Ge1 O3 Zr1 (space group Pm3̄m, #221), same cell size and shape as SnZrO₃ / RPBE / isotropic shear modulus μ (Hill approximation): 54.98 GPa / Hill-averaged Young's modulus: 143.4 GPa / C11: 233.0 GPa / C12: 66.63 GPa / C44: 41.43 GPa
O8 P2 Ra2 Sr1 (space group R3̄m, #166) / PET-MAD-S 1.6 (machine-learned potential) / isotropic shear modulus μ (Hill approximation): 22.87 GPa / Hill-averaged Young's modulus: 61.86 GPa / C11: 99.85 GPa / C12: 70.57 GPa / C13: 41.20 GPa / C33: 124.2 GPa
hafnium zirconium nickel silicide (HfZrNi₂Si₄) (space group Pm, #6) / PET-OMat-S (machine-learned potential) / isotropic shear modulus μ (Hill approximation): 59.78 GPa / Hill-averaged Young's modulus: 157.2 GPa
lonsdaleite (carbon) / AM05 / isotropic shear modulus μ (Hill approximation): 528.6 GPa / Hill-averaged Young's modulus: 1140 GPa / C11: 1208 GPa / C12: 110.7 GPa / C13: 20.24 GPa [experimental value: C (diamond, Fd-3m): shear modulus = 532.6 GPa (single crystal, GHz-ultrasonic interferometry), Young's modulus = 1100 GPa]
anatase-type tin dioxide / PET-OMAD-S (machine-learned potential) / isotropic shear modulus μ (Hill approximation): 44.81 GPa / Hill-averaged Young's modulus: 122.3 GPa / ν_VRH: 0.365 / longitudinal wave velocity of the polycrystalline aggregate: 5.891 km s⁻¹ / transverse elastic wave velocity in the polycrystal: 2.715 km s⁻¹ / θD from the mean sound velocity: 380.4 K [experimental value: SnO2 (P42/mnm): shear modulus = 101 GPa (single crystal, Voigt-Reuss-Hill average of ultrasonic elastic constants), Young's modulus = 263 GPa (298 K), Poisson's ratio = 0.29 (single crystal, Voigt-Reuss-Hill average of ultrasonic elastic constants); SnO2 (cassiterite, P42/mnm): longitudinal speed of sound = 6.95 km/s (mean value for mineral); SnO2 (rutile, P42/mnm): transverse speed of sound = 3.75 km/s (polycrystal), Debye temperature = 554.8 K (298 K, from elastic constants, Hill average of measured single-crystal constants)]
dhcp aluminum (space group P6₃/mmc, #194) / EAM (force field) / isotropic shear modulus μ (Hill approximation): 25.16 GPa / Hill-averaged Young's modulus: 67.61 GPa / C11: 119.3 GPa / C12: 58.50 GPa / C13: 51.52 GPa / C33: 93.07 GPa [experimental value: Al (Fm-3m): shear modulus = 27 GPa (291 K), Young's modulus = 70.6 GPa]
galena (lead(II) sulfide) (space group Fm3̄m, #225), relaxed from R3m / LDA / isotropic shear modulus μ (Hill approximation): 34.50 GPa / Hill-averaged Young's modulus: 87.87 GPa / C11: 162.4 GPa / C12: 15.77 GPa / C44: 19.70 GPa / E − E_rocksalt: 0.00 meV atom⁻¹ [experimental value: shear modulus = 31.9 GPa (galena, 298 K, isotropic average), Young's modulus = 70.2 GPa (300 K, ultrasonic pulse-echo), C11 = 127 GPa (rock salt, 300 K), C12 = 29.8 GPa (galena, single crystal, 298 K), C44 = 24.8 GPa (300 K)]
lithium cadmium chloride (Li₆CdCl₈) (space group Fm3̄m, #225) / MACE-MPA-0 (machine-learned potential) / isotropic shear modulus μ (Hill approximation): 17.86 GPa / Hill-averaged Young's modulus: 45.15 GPa / C11: 49.64 GPa / C12: 23.07 GPa / C44: 21.77 GPa / ν_VRH: 0.264
GaAlPSb (space group P3m1) / GGA-PBEsol / isotropic shear modulus μ (Hill approximation): 33.03 GPa / Hill-averaged Young's modulus: 84.18 GPa / C11: 105.3 GPa / C12: 42.02 GPa / C13: 30.94 GPa / C33: 143.1 GPa
niobium arsenide (space group I4₁md, #109) / SevenNet-l3i5 (machine-learned potential) / isotropic shear modulus μ (Hill approximation): 71.41 GPa / Hill-averaged Young's modulus: 189.0 GPa / C11: 269.9 GPa / C12: 168.8 GPa / C13: 138.6 GPa / C33: 203.4 GPa
bromellite (beryllium oxide) / SevenNet-0 (machine-learned potential) / isotropic shear modulus μ (Hill approximation): 137.3 GPa / Hill-averaged Young's modulus: 337.6 GPa / C11: 404.1 GPa / C12: 126.6 GPa / C13: 97.90 GPa / C33: 415.7 GPa [experimental value: shear modulus = 159 GPa (298 K, polycrystal average from single-crystal values), Young's modulus = 300 GPa (ceramic), C11 = 460.6 GPa (bromellite, single crystal), C12 = 126.5 GPa (wurtzite, 298 K, ultrasonic), C13 = 88.48 GPa (single crystal, 300 K), C33 = 491.6 GPa (bromellite, single crystal)]
Al3 As1 Ga2 N6 (space group Cm, #8) / MACE-MPA-0 (machine-learned potential) / isotropic shear modulus μ (Hill approximation): 41.74 GPa / Hill-averaged Young's modulus: 113.8 GPa